Simulation summary

Si2GeC in P6_3mc
functional: GFN1-xTB (tight binding)
cell volume per atom: 16.6 A^3/atom

InSc3N4 in R-3m, +3.6% uniaxial strain along [1-100]
functional: PET-OMat-S (machine-learned potential)
cell volume per atom: 12.2 A^3/atom

Ga2AlP3 in Cm
functional: GGA-PBEsol
mean P-site bond distance (CN = 4): 2.360 Å

NaCl-type SnS, on the lattice of SnSe
functional: DFT-LDA
B0: 42 GPa
measured: unstrained SnS (gamma): bulk modulus 86 GPa

InGe2SbS5, two-dimensional crystal, +1.2% biaxial strain in its plane
functional: DFT-LDA
remark: doubtful
conduction band minimum below the vacuum level: 5.08 eV

half-Heusler ScPdSb in F-43m
functional: GGA-PBEsol
νH: 0.301
polycrystalline longitudinal sound velocity: 4.962 km/s
polycrystalline transverse sound velocity: 2.646 km/s
Debye temperature derived from elastic moduli: 320.2 K

CsRbPtI6 in F-43m
functional: MACE-MPA-0 (machine-learned potential)
formation energy: -0.98 eV per atom

AlGa3O6 in Cm, at 8 GPa
functional: HSE06@PBE
calculated E_gap: 4.60 eV
measured: Al0.5Ga1.5O3 (alloy, monoclinic beta, C2/m): band gap 5.15 eV (film, XPS energy loss onset)